Calculated properties

crystal & space group & system & theory & remark & result & observed \\
\hline
beta-tin nitride & P63/m & -3% biaxial strain in the (0001) plane & revPBE & - & computed band-gap energy 0.40 eV & unstrained Sn3N4 (γ, spinel, Fd-3m): band gap 1.55 eV \\
CrVS4 (chromium vanadium sulfide) & P-6m2 & -0.75% biaxial strain in the (0001) plane & LDA (VWN) & - & total magnetic moment per atom 0.00 μ_B/atom & - \\
CoPt2NiAl4 intermetallic & I4mm & -1% biaxial strain in the (001) plane & PET-OMat-S (machine-learned potential) & - & mean atomic volume 13.4 Å3/atom & - \\
BaAl2 intermetallic & Fd-3m & - & DFT-r2SCAN & - & bulk elastic modulus 44 GPa & - \\
Sc2InC (scandium indium carbide) & P63/mmc & - & DFT-PBE & - & N(E) within ~0.2 eV of EF 0.495 states/eV per atom & - \\
FePtNi6 intermetallic & P4/mmm & - & DFT-PBE & doubtful: it includes the strain energy of another functional's geometry & E_f -0.05 eV atom⁻¹ & - \\
hcp gold & P63/mmc & - & EAM (force field) & - & mean atomic volume 16.8 Å3/atom & volume 17.77 Å³/atom (diffraction) \\
LiGaSiO4 & C2/m & - & MACE-MPA-0 (machine-learned potential) & - & bulk elastic modulus 125 GPa & - \\
CoAs2P2 & P21/c & - & DFT-PBE & - & lattice parameter a 4.880 angstrom; lattice parameter b 4.843 angstrom; c-axis lattice parameter 7.001 angstrom; conventional unit cell angle β 100.5 degrees & - \\
wurtzite boron phosphide & - & -2% biaxial strain in the (0001) plane & DFT-PBE & - & εzz (z normal to the (0001) plane) 0.232 % & - \\
Bi2ScAlO6 (bismuth scandium aluminum oxide) & C2/m & - & MACE-MPA-0 (machine-learned potential) & without LO-TO splitting & maximum zone-center phonon frequency (no LO-TO splitting) 704 cm⁻¹ & - \\
Ba2MnFeO6 (barium manganese iron oxide) & P4/mmm & - & DFT-HSE06 & - & total magnetic moment per atom 0.70 μ_B/atom & - \\